First-principles data

Within PET-OMat-S (machine-learned potential), a two-dimensional structure of Bi2 S1 Se1 Te1 (biaxially strained in plane by -0.75%) is found to have an E_strain of 0.750 meV/atom and an average in-plane stress (tensile positive) of -0.518 N/m.

Within PBE+U, the rubidium potassium iron oxide Rb4K2Fe2O5 (#12) is found to have a magnetic moment per atom of 0.00 μB/atom.

Within r2SCAN, the lead cobalt magnesium oxide Pb2CoMgO4 (#123) is found to have a magnetic moment per atom of 0.05 μB/atom.

Within PET-OMat-S (machine-learned potential), C2 Ge1 Si5 (#35) is found to have a mean atomic volume of 15.3 A^3/atom.

Ge1 Pt4 Si3 (#6) (ε_[010] = -1.6%, uniaxial) was studied in PBE, where its d_max from Pt to its first coordination shell equals 3.062 Å and its ⟨ε_⊥⟩ equals 0.624 %.

Within PBEsol, a two-dimensional structure of Hf1 Se1 Te1 is found to have a density of states within about 0.2 eV of the Fermi energy of 0.277 states/eV per atom.

Within PBEsol, LaRhSn3 (I4mm) is found to have a mean atomic volume of 24.4 A^3/atom.

As measured, Fe0.5Ni0.5 (alloy, Fm-3m) has a saturation moment per atom of 1.69 μB (experimental value quoted from Swartzendruber et al.). Within PBE, L10 NiFe (P4/mmm) is found to have a magnetic moment per atom of 1.64 μB/atom.

Within PBE, a two-dimensional structure of chromium telluride CrTe2 (uniaxially strained in-plane by +2%, normal to a shortest lattice vector) is found to have a theoretical VBM–CBM gap of 0.00 eV.

the indium gallium nitride InGa4N5 (#160) was studied in PET-OMat-S (machine-learned potential), where its min. optical phonon freq. at Γ (imag. as negative) equals 70.11 1/cm.

When Tl2Ba2CuO6 (Cmce) is measured, the volume is 15.87 Å³/atom (diffraction). tetragonal Tl2Ba2CuO6 was studied in PBE, where its mean atomic volume equals 16.5 A^3/atom.

Within PBE, ZrGa3 intermetallic (#139) is found to have a density of states within about 0.2 eV of the Fermi energy of 0.290 states/eV per atom and a mean Fermi speed of 7.182 10⁵ m/s.

Within LDA, the platinum mercury lead silicide Pt10HgPbSi2 (#47) (under biaxial strain of -1.5% in the (100) plane, other dimensions fixed) is found to have a density of states within about 0.4 eV of the Fermi energy of 0.425 states/eV per atom.

Within PET-OMat-S (machine-learned potential), the cadmium zinc sulfide CdZn5S6 (#156) (+3% equibiaxial strain in (0001)) is found to have an E_strain of 14.53 meV/atom and a mean biaxial stress (tension positive) of 3.522 GPa.

the indium aluminum gallium oxide In2AlGaO6 (#8) (-1.5% equibiaxial strain in (100)) was studied in PBEsol, where its d_max from O to its first coordination shell equals 1.867 Å and its strain along the (100) plane normal equals 1.737 %.

Ge1 N4 Sn2 (#11) (ε_[001] = +3%, uniaxial) was studied in B3LYP, where its theoretical minimum direct band gap equals 2.120 eV.

Experimentally, unstrained Si2N2O (Cmc21) has a volume of 11.82 Å³/atom (diffraction). Within PBEsol, sinoite (Si2N2O) (ε_[001] = +2%, uniaxial) is found to have a mean atomic volume of 12.2 A^3/atom.

In experiments on unstrained NiCr2O4 (spinel, Fd-3m), the saturation moment per atom is 0.043 μB. cubic NiCr2O4 (ε_[001] = -0.75%, uniaxial) was studied in PBEsol, where its magnetic moment per atom equals 0.57 μB/atom.

Within r2SCAN, the rubidium nitride RbN2 (#139) (-1.5% equibiaxial strain in (100)) is found to have a theoretical VBM–CBM gap of 0.00 eV.

Pt2GeSi (P21) was studied in PBE, where its density of states within about 0.2 eV of the Fermi energy equals 0.229 states/eV per atom.

Experiment gives Li2ThN2 (P-3) at ambient pressure a volume of 13.11 Å³/atom (diffraction). Within PBEsol, the lithium thorium nitride Li2ThN2 (#147) (at 9 GPa) is found to have a mean atomic volume of 11.9 A^3/atom.

In experiments on CrSb (P63/mmc), the volume is 19.88 Å³/atom (diffraction). NiAs-type CrSb (#194) was studied in PBE, where its mean atomic volume equals 20.5 A^3/atom.

Within PBEsol, La2ScIn9 intermetallic (#164) (under biaxial strain of +3% in the (0001) plane, other dimensions fixed) (remark: doubtful) is found to have an E_strain of 17.78 meV/atom.

the niobium chromium nitride NbCrN2 (#25) (ε_[001] = +2.4%, uniaxial) was studied in PBEsol, where its density of states within about 0.2 eV of the Fermi energy equals 0.479 states/eV per atom, its mean Fermi speed equals 2.551 10⁵ m/s, its E_strain equals 9.327 meV/atom and its longitudinal stress in uniaxial tension (+) or compression (−) equals 13.31 GPa.